First-principles data

tetragonal zirconium lead oxide ZrPbO4 in #119; r2SCAN meta-GGA; highest zone-centre vibration of the computed cell: 740.6 cm⁻¹
Hf2GaBi3 in P-4m2, -4.5% biaxial strain in the (001) plane; HSE06 hybrid DFT; calculated band gap: 0.00 eV
tetragonal intermetallic LaSc2Ga3 in #123; HISS; calculated band gap: 0.00 eV
orthorhombic potassium silver titanium sulfide K2Ag2TiS4 in #21; DFT (PBEsol) (remark: without LO-TO splitting); highest zone-center phonon: 408 cm⁻¹
stannite Cu2HgSiTe4 in I-42m, +3% biaxial strain in the (110) plane; r2SCAN meta-GGA; strain normal to the (110) plane: -2.082 %
cubic intermetallic Sn3Pb5 in #215; vdW-DF-cx; density of states within about 0.2 eV of the Fermi level: 0.198 states/eV per atom
Au5Sn in R32, at 20 GPa; rev-vdW-DF2; density of states within about 0.2 eV of the Fermi level: 0.248 states/eV per atom
tetragonal intermetallic MgZrCd in #129; r2SCAN-L; density of states within about 0.2 eV of the Fermi level: 0.588 states/eV per atom
CsSrH2F in P4/mmm, at 0.5 GPa; DFT-LDA; lowest optical phonon at the zone centre (negative if imaginary): 20.17 cm⁻¹; mean electronic relative permittivity: 3.215; long-wavelength refractive index (mean over directions): 1.793; birefringence (extraordinary less ordinary index): -0.009
rock salt PbTe, +1.5% [110] uniaxial strain; r2SCAN+SOC; energy relative to the unstrained cell: 1.123 meV/atom; uniaxial stress, positive in tension: 0.669 GPa
trigonal intermetallic Nb4Ta3Mo2 in #164; HSE06 hybrid DFT (remark: without LO-TO splitting); highest zone-center phonon: 218 cm⁻¹
tetragonal intermetallic Ti2Ag in #139, -1% [100] uniaxial strain; MACE-MPA-0 (machine-learned potential); energy relative to the unstrained cell: 0.803 meV/atom; uniaxial stress, positive in tension: -1.496 GPa
chalcostibite CuSbS2 in Pnma; HISS; calculated band gap: 1.93 eV; vs measured: band gap 1.5 eV (approximate)
cubic tin mercury sulfide SnHg3S4 in #215; rSCAN; electron effective mass: 0.30 electron masses
PbGe3 in R3m; HISS; density of states within about 0.2 eV of the Fermi level: 0.048 states/eV per atom
monoclinic La3P2Se in #12; vdW-DF3-opt2; calculated band gap: 0.00 eV
cubic intermetallic CrFeCoPb in #216; r2SCAN+rVV10; volume: 14.0 Å³ per atom
Be4Se3O in P-43m, +1% uniaxial strain along [110]; HSE06 hybrid DFT; calculated smallest direct gap: 2.587 eV
trigonal In2GaTe2Se in #164, under biaxial strain of -1.5% in the (11-20) plane; SevenNet-0 (machine-learned potential); energy relative to the unstrained cell: 2.318 meV/atom; mean in-plane stress, positive in tension: -0.885 GPa
LuNiCuZn in R3m; DFT (PBEsol); elastic Debye temperature: 272.9 K
Be5Ti in P6/mmm; HISS; density of states within about 0.2 eV of the Fermi level: 0.217 states/eV per atom; shear modulus (Hill average): 142.4 GPa; Young's modulus (Hill average): 316.8 GPa; elastic constant C11: 294.6 GPa; elastic constant C12: 78.49 GPa; elastic constant C13: 40.42 GPa
rhombohedral MgCd3S2Se2 in #160, under biaxial strain of +2% in the (0001) plane; HSE06 hybrid DFT; volume: 21.5 Å³ per atom
Si2SnGe in Cc, +2% uniaxial strain along [001]; GFN1-xTB (tight binding); energy relative to the unstrained cell: 2.864 meV/atom; uniaxial stress, positive in tension: 1.872 GPa
tetragonal lithium silver gallium sulfide LiAgGa2S4 in #121; r2SCAN meta-GGA; highest zone-centre vibration of the computed cell: 394.1 cm⁻¹
rhombohedral Au2SiSb in #160; DFT (PBEsol); volume: 20.3 Å³ per atom
orthorhombic intermetallic NiSnIn in #74; r2SCAN+rVV10; density of states within about 0.2 eV of the Fermi level: 0.429 states/eV per atom
TiCu2Ga in P4/mmm; r2SCAN meta-GGA; resistivity times mean free path, ρλ (in the basal plane): 11.14 10⁻¹⁶ Ω m²; resistivity times mean free path, ρλ (along c): 5.040 10⁻¹⁶ Ω m²
rhombohedral intermetallic BaIr2Ni in #160; HSE06 hybrid DFT; volume: 22.3 Å³ per atom
tetragonal Cd3Be2SeTe4 in #119; r2SCAN meta-GGA; density: 5.499 g/cm³; mean distance to the nearest neighbour: 2.619 Å; lattice constant a: 4.262 Å; lattice constant c: 31.40 Å; mean distance from the Be site to its 4 nearest neighbours: 2.453 Å
Ti4Cu in I4/mmm; r2SCAN meta-GGA; calculated band gap: 0.00 eV
triclinic SO2 in #1, P = 1 GPa; PET-MAD-S 1.6+D3(BJ) (machine-learned potential) (remark: without LO-TO splitting); highest zone-center phonon: 1305 cm⁻¹; vs measured: SO2 (Aea2) at ambient pressure: highest zone-centre phonon 1322 cm⁻¹ (infrared absorption)
Sr2BiSbO6 in C2/m; r2SCAN+D4; volume: 14.7 Å³ per atom